According to DFT-PBE, ordered Sc0.5In0.5N (R-3m) (+2.4% [1-100] uniaxial strain) has a lowest optical phonon frequency at Γ (imaginary shown as negative) of 113.0 1/cm and an orientationally averaged electronic relative permittivity εr,∞ of 9.373.

According to DFT-PBEsol, ordered AlP0.5As0.25Sb0.25 (Pmm2) (+3% [001] uniaxial strain, lateral dimensions fixed) has a lowest optical phonon frequency at Γ (imaginary shown as negative) of 68.17 1/cm.

According to MACE-MPA-0 (machine-learned potential), the yttrium aluminum oxide YAl3O6 (Pm) has a lowest optical phonon frequency at Γ (imaginary shown as negative) of 88.33 1/cm.

According to DFT-PBEsol, ordered Mg0.5Cd0.25Zn0.25O (P4/mmm) (under biaxial strain of +2% in the (110) plane) has a lowest optical phonon frequency at Γ (imaginary shown as negative) of 84.20 1/cm.

Experimentally, unstrained CaTiO3 (Pnma) has an electronic permittivity of 6 (300 K). Experimentally, unstrained CaTiO3 (perovskite, Pnma) has a refractive index of 2.38 (at 589 nm, mean index). Experimentally, unstrained CaTiO3 (perovskite, orthorhombic, Pnma) has a size of the birefringence of 0.002 (single crystal, at 589 nm). At the DFT-PBE level, CaTiO3 (P4mm) (on the lattice of PbTiO3) shows a lowest optical phonon frequency at Γ (imaginary shown as negative) of 105.1 1/cm, an orientationally averaged electronic relative permittivity εr,∞ of 4.459, a n_avg (long-wavelength limit, mean over directions) of 2.112 and a refractive index difference ne − no of -0.168.

According to GFN1-xTB (tight binding), NbMo3S7Se (Pm) (remark: doubtful: it relaxed to a cell whose proportions differ from the given one's by over 8%) has a lowest optical phonon frequency at Γ (imaginary shown as negative) of 13.98 1/cm.

According to MACE-MPA-0+D3(BJ) (machine-learned potential), the gadolinium gallium aluminum oxide GdGaAl2O6 (R3) has a lowest optical phonon frequency at Γ (imaginary shown as negative) of 116.8 1/cm.

According to DFT-PBEsol, ordered Sc0.5Ga0.5N (P3m1) has a lowest optical phonon frequency at Γ (imaginary shown as negative) of 144.7 1/cm, an orientationally averaged electronic relative permittivity εr,∞ of 6.605, a n_avg (long-wavelength limit, mean over directions) of 2.570 and a refractive index difference ne − no of -0.039.

When unstrained KSrCO3F (P-6m2) is measured, the size of the birefringence is 0.1049 (at 1064 nm, refractive indices measured at five wavelengths). At the DFT-r2SCAN level, KSrCO3F (P-6m2) (+1.5% [0001] uniaxial strain, lateral dimensions fixed) shows a lowest optical phonon frequency at Γ (imaginary shown as negative) of 72.51 1/cm, an orientationally averaged electronic relative permittivity εr,∞ of 2.235, a n_avg (long-wavelength limit, mean over directions) of 1.495 and a refractive index difference ne − no of -0.109.

At the PET-OMAD-S (machine-learned potential) level, the silver aluminum antimonide Ag6AlSb (Pmm2) shows a lowest optical phonon frequency at Γ (imaginary shown as negative) of 59.07 1/cm.

According to DFT-PBEsol, a 2D sheet of magnesium iodide MgI2 has a lowest optical phonon frequency at Γ (imaginary shown as negative) of 62.82 1/cm.

According to PET-OMat-S (machine-learned potential), ordered CdS0.25Se0.25Te0.5 (Pm) (under biaxial strain of +3% in the (001) plane) has a lowest optical phonon frequency at Γ (imaginary shown as negative) of 29.66 1/cm.

According to DFT-PBE, Ti3VSi2Ge2 (Pmmm) (at 12 GPa) has a lowest optical phonon frequency at Γ (imaginary shown as negative) of 78.78 1/cm.

According to PET-OMAD-S (machine-learned potential), Zr2GeSiTe8 (Pmmm) has a lowest optical phonon frequency at Γ (imaginary shown as negative) of -56.32 1/cm.

According to PET-OMAD-S (machine-learned potential), the cesium rubidium bismuth fluoride Cs2RbBiF6 (Fm-3m) has a lowest optical phonon frequency at Γ (imaginary shown as negative) of -85.84 1/cm.

At the Tersoff (force field) level, ordered Ge0.25Si0.75 (R3m) (under biaxial strain of +1.2% in the (0001) plane) shows a lowest optical phonon frequency at Γ (imaginary shown as negative) of 141.3 1/cm.

According to rev-vdW-DF2, PbO (Pmn21) (+0.8% biaxial strain in the (010) plane) has a lowest optical phonon frequency at Γ (imaginary shown as negative) of 53.56 1/cm.

According to GFN1-xTB (tight binding), BAs (P6_3/mmc) (under biaxial strain of +0.5% in the (0001) plane) has a lowest optical phonon frequency at Γ (imaginary shown as negative) of -196.4 1/cm.

According to PET-OMat-S (machine-learned potential), the Ta-W-Ru compound Ta2WRu (P4/mmm) (+1.5% [110] uniaxial strain) has a lowest optical phonon frequency at Γ (imaginary shown as negative) of 98.41 1/cm.

At the DFT-PBE level, the niobium carbide Nb2C (P-3m1) (+1% (0001) biaxial strain, out-of-plane dimension fixed) shows a lowest optical phonon frequency at Γ (imaginary shown as negative) of 142.8 1/cm.

According to DFT-r2SCAN, ordered CdS0.4Se0.2Te0.4 (R3m) (-2.25% [0001] uniaxial strain, lateral dimensions fixed) has a lowest optical phonon frequency at Γ (imaginary shown as negative) of 19.77 1/cm.

At the r2SCAN+rVV10 level, CrB-type NiB shows a lowest optical phonon frequency at Γ (imaginary shown as negative) of 207.6 1/cm.

At the DFT-PBE level, ordered Sn0.5Si0.5O2 (P6_3) shows a lowest optical phonon frequency at Γ (imaginary shown as negative) of -64.79 1/cm.

According to DFT (LDA), HfGeO4 (Cmmm) has a lowest optical phonon frequency at Γ (imaginary shown as negative) of 128.4 1/cm, an orientationally averaged electronic relative permittivity εr,∞ of 4.642 and a n_avg (long-wavelength limit, mean over directions) of 2.155.

At the DFT-PBE level, Zn3SeTe2 (P3m1) shows a lowest optical phonon frequency at Γ (imaginary shown as negative) of 42.21 1/cm.

According to DFT-PBEsol, ordered InP0.5As0.5 (P3m1) has a lowest optical phonon frequency at Γ (imaginary shown as negative) of 44.53 1/cm.

According to PBE+D3(BJ), ordered WSe0.25S1.75 (R3m) has a lowest optical phonon frequency at Γ (imaginary shown as negative) of 126.0 1/cm and an orientationally averaged electronic relative permittivity εr,∞ of 11.98.

At the PET-OMAD-S (machine-learned potential) level, Cd2HgTe3 (I-4m2) (-2.4% biaxial strain in the (001) plane, other dimensions held) shows a lowest optical phonon frequency at Γ (imaginary shown as negative) of 14.02 1/cm.

According to DFT-PBE, the Ti-Nb-Mo-Al compound TiNbMoAl (F-43m) has a lowest optical phonon frequency at Γ (imaginary shown as negative) of 166.2 1/cm.

At the PET-OMat-S (machine-learned potential) level, a 2D sheet of nickel oxide NiO (+1% in-plane biaxial strain) shows a lowest optical phonon frequency at Γ (imaginary shown as negative) of 273.6 1/cm.

According to PET-OMat-S (machine-learned potential), the hafnium tantalum silicide HfTaSi2 (R-3m) has a lowest optical phonon frequency at Γ (imaginary shown as negative) of 112.3 1/cm.

At the MACE-MPA-0 (machine-learned potential) level, the Ta-Ru-Ir-Co compound TaRuIrCo (Pmmm) shows a lowest optical phonon frequency at Γ (imaginary shown as negative) of 97.51 1/cm.